Q: What does HSE06 give for cubic MoCu3Te4 (space group P-43m)?
A: The near-Fermi-level density of states (DOS, window half-width ≈ 0.4 eV) is 0.567 states/eV per atom.

Task: estimate the HISS result for a Sn-for-In substitution in monoclinic Ag2InSe2S (space group Cc) (1 in 6).
Answer: near-Fermi-level density of states (DOS, window half-width ≈ 0.4 eV) 0.408 states/eV per atom

Q: What does r2SCAN+SOC give for rhombohedral Ca4In3 (space group R-3)?
A: The near-Fermi-level density of states (DOS, window half-width ≈ 0.4 eV) is 0.474 states/eV per atom.

Measurements on LaMn7O12 (monoclinic quadruple perovskite I2/m, C2/m) find an ordered moment of 3.86 μB (for Mn, 1.5 K, neutron powder diffraction).
Q: What does vdW-DF-C09 give for LaMn7O12 (space group Im-3)?
A: The near-Fermi-level density of states (DOS, window half-width ≈ 0.4 eV) is 0.421 states/eV per atom, the spin polarization near EF is -18.81 % and the largest on-site spin moment is 3.786 Bohr magnetons.

Q: What does MS2 give for tetragonal Ti6Mo3WRh2 (space group I4mm)?
A: The near-Fermi-level density of states (DOS, window half-width ≈ 0.4 eV) is 1.008 states/eV per atom.

Q: What does HSE06 give for a neutral N vacancy (site 5 of 6) in HfZrTi4N6 (space group P3m1) (48-atom cell)?
A: The near-Fermi-level density of states (DOS, window half-width ≈ 0.4 eV) is 0.316 states/eV per atom.

Task: estimate the HSE06 result for Zn substituting for Pt in LaPtAl (space group Pnma) (1 in 8).
Answer: near-Fermi-level density of states (DOS, window half-width ≈ 0.4 eV) 0.471 states/eV per atom

Q: What does rVV10 give for the neutral Ta vacancy in hexagonal Ta2Fe3Sn (space group P63/mmc) (36-atom cell)?
A: The near-Fermi-level density of states (DOS, window half-width ≈ 0.4 eV) is 0.932 states/eV per atom, the spin polarization near EF is 6.75 %, the net μ_spin per cell is 28.54 Bohr magnetons and the largest on-site spin moment is 1.728 Bohr magnetons.

Task: estimate the LDA result for a Co-for-Rh substitution in rhombohedral BaRhZn2 (space group R3m) (1 in 8).
Answer: near-Fermi-level density of states (DOS, window half-width ≈ 0.4 eV) 0.564 states/eV per atom

Task: estimate the PBEsol result for orthorhombic Hf3Sc3Au8 (space group Amm2).
Answer: near-Fermi-level density of states (DOS, window half-width ≈ 0.4 eV) 0.705 states/eV per atom and energy of mixing ΔE_mix (reference states: Sc3Au4 and Hf3Au4, both in space group I4/mmm) 14.74 meV/atom

Task: estimate the r2SCAN+SOC result for orthorhombic Y6PdCu5 (space group Cmmm).
Answer: near-Fermi-level density of states (DOS, window half-width ≈ 0.4 eV) 0.633 states/eV per atom

Q: What does GAM give for the neutral Pd vacancy in monoclinic PdNi3GeSi3 (space group Pm) (32-atom cell)?
A: The near-Fermi-level density of states (DOS, window half-width ≈ 0.4 eV) is 0.321 states/eV per atom.

Task: estimate the r2SCAN result for a neutral Mo-on-W antisite (site 1 of 2) in W4MoSi10 (space group Immm) (30-atom cell).
Answer: near-Fermi-level density of states (DOS, window half-width ≈ 0.4 eV) 0.097 states/eV per atom

Task: estimate the PBEsol result for a neutral Sn-on-Ca antisite in CaLaInSn (space group F-43m) (32-atom cell).
Answer: near-Fermi-level density of states (DOS, window half-width ≈ 0.4 eV) 0.662 states/eV per atom

Q: What does HSE06 give for the neutral W vacancy (site 3 of 3) in tetragonal TaVW4Mo2 (space group P-4m2) (32-atom cell)?
A: The near-Fermi-level density of states (DOS, window half-width ≈ 0.4 eV) is 0.467 states/eV per atom.

Q: What does PBEsol give for orthorhombic Co2Pt3Cu7 (space group Cmmm)?
A: The near-Fermi-level density of states (DOS, window half-width ≈ 0.4 eV) is 0.828 states/eV per atom, the spin polarization near EF is -48.79 %, the largest on-site spin moment is 1.632 Bohr magnetons and the energy of mixing ΔE_mix (reference states: Co5Cu7 and Pt5Cu7, both in space group Cmmm) is -19.25 meV/atom.

Task: estimate the HSE12 result for a Lu-for-Sc substitution in tetragonal Sc2NiAl8 (space group P4/mmm) (1 in 8).
Answer: near-Fermi-level density of states (DOS, window half-width ≈ 0.4 eV) 0.247 states/eV per atom

Q: What does r2SCAN+SOC give for a Si-for-Al substitution (site 2 of 2) in tetragonal NbPt12Al3 (space group P4/mmm) (1 in 6)?
A: The near-Fermi-level density of states (DOS, window half-width ≈ 0.4 eV) is 0.434 states/eV per atom.

Q: What does r2SCAN give for the neutral Mo vacancy (next to 12 Al) in rhombohedral Mo2PtAl9 (space group R3) (48-atom cell)?
A: The near-Fermi-level density of states (DOS, window half-width ≈ 0.4 eV) is 0.421 states/eV per atom.

Task: estimate the rev-vdW-DF2 result for Sb substituting for Si (site 5 of 5) in VMo4Si10 (space group I4/mmm) (10% Sb).
Answer: near-Fermi-level density of states (DOS, window half-width ≈ 0.4 eV) 0.203 states/eV per atom

Task: estimate the r2SCAN result for a Mn-for-Ru substitution in rhombohedral Ru2FeAl (space group R-3m) (1 in 16).
Answer: near-Fermi-level density of states (DOS, window half-width ≈ 0.4 eV) 0.550 states/eV per atom, spin polarization near EF -6.33 %, net μ_spin per cell 2.61 Bohr magnetons and largest on-site spin moment 3.383 Bohr magnetons

Task: estimate the rev-vdW-DF2 result for orthorhombic Hf2ZrIrAu2Al3 (space group Amm2).
Answer: near-Fermi-level density of states (DOS, window half-width ≈ 0.4 eV) 0.567 states/eV per atom

Task: estimate the PBEsol result for the neutral Ca vacancy in monoclinic Sr5Ca2 (space group C2/m) (28-atom cell).
Answer: near-Fermi-level density of states (DOS, window half-width ≈ 0.4 eV) 1.331 states/eV per atom

Q: What does OFR2 give for a Ni-for-Co substitution (site 7 of 7) in trigonal Co7Cu3 (space group P3m1) (14.3% Ni)?
A: The near-Fermi-level density of states (DOS, window half-width ≈ 0.4 eV) is 0.775 states/eV per atom, the spin polarization near EF is -58.63 %, the net μ_spin per cell is 10.58 Bohr magnetons and the largest on-site spin moment is 1.717 Bohr magnetons.

Task: estimate the r2SCAN result for Ca2Pt3ZnSi4 (space group C222).
Answer: near-Fermi-level density of states (DOS, window half-width ≈ 0.4 eV) 0.366 states/eV per atom

Q: What does PBEsol give for a Sn-for-Al substitution (site 4 of 5) in trigonal InAl5P3As3 (space group P3m1) (6.67% Sn)?
A: The near-Fermi-level density of states (DOS, window half-width ≈ 0.4 eV) is 0.267 states/eV per atom.

Task: estimate the PBEsol result for a neutral Mg-on-Pt antisite in MgPtPdAg (space group Pmmm) (32-atom cell).
Answer: near-Fermi-level density of states (DOS, window half-width ≈ 0.4 eV) 0.348 states/eV per atom

Q: What does PBEsol give for the neutral Co vacancy in cubic TaMnCo2 (space group Fm-3m) (32-atom cell)?
A: The near-Fermi-level density of states (DOS, window half-width ≈ 0.4 eV) is 0.781 states/eV per atom, the spin polarization near EF is 18.14 %, the net μ_spin per cell is 42.85 Bohr magnetons and the largest on-site spin moment is 3.283 Bohr magnetons.

Task: estimate the r2SCAN result for the neutral Ba vacancy in tetragonal Ba2Au3AgGa4 (space group P-4m2) (30-atom cell).
Answer: near-Fermi-level density of states (DOS, window half-width ≈ 0.4 eV) 0.498 states/eV per atom

Task: estimate the HSE06 result for the neutral Zn vacancy (10-fold site) in monoclinic Sc2PdZn5 (space group P21/m) (32-atom cell).
Answer: near-Fermi-level density of states (DOS, window half-width ≈ 0.4 eV) 0.406 states/eV per atom

Task: estimate the HSE06 result for Sn substituting for As (site 1 of 3) in Zr2CuAs4 (space group P-4m2) (1 in 16).
Answer: near-Fermi-level density of states (DOS, window half-width ≈ 0.4 eV) 0.175 states/eV per atom

Task: estimate the r2SCAN+D3(BJ) result for the neutral Ti vacancy (site 1 of 2) in rhombohedral Ti3InS6 (space group R-3) (40-atom cell) (remark: doubtful: it relaxed to a cell whose proportions differ from the given one's by over 8%).
Answer: near-Fermi-level density of states (DOS, window half-width ≈ 0.4 eV) 0.406 states/eV per atom